DFT results

formula  symmetry  case  theory  remark  result  experiment
La3YS6  P3m1  -1.5% biaxial strain in the (11-20) plane  r2SCAN+D3(BJ)  -  ε_∞ (isotropic average) 6.328; long-wavelength index of refraction (isotropic average) 2.516  -
AlB2-type manganese diboride  -  -  PET-OMat-S (machine-learned potential)  -  atomic volume 7.5 Å3/atom  volume = 7.93 Å³/atom (diffraction)
stannite copper cadmium tin selenide  -  -  PBEsol+D3(BJ)  doubtful: it includes the strain energy of another functional's geometry  E_form -0.19 eV per atom  -
BaAuInGe2  I-4m2  lattice parameters set to BaAuAgGe2 values  r²SCAN  -  out-of-plane (c-axis) ρλ product 32.45 10⁻¹⁶ Ω m²  -
Au2Al  I4/mcm  -  WC  doubtful  electronic density of states near the Fermi level (within about 0.2 eV) 0.212 states/eV per atom  -
Ti3Sn  Pm-3n  -  WC  -  electronic density of states near the Fermi level (within about 0.2 eV) 1.648 states/eV per atom  -
La2IrCuC  P4/mmm  -  N12  -  atomic volume 21.2 Å3/atom  -
NBT  R3  lattice parameters set to NaBiHf2O6 values  HSE03+SOC  doubtful; without LO-TO splitting  highest phonon wavenumber at q = 0 (without LO–TO splitting) 812 cm^-1  -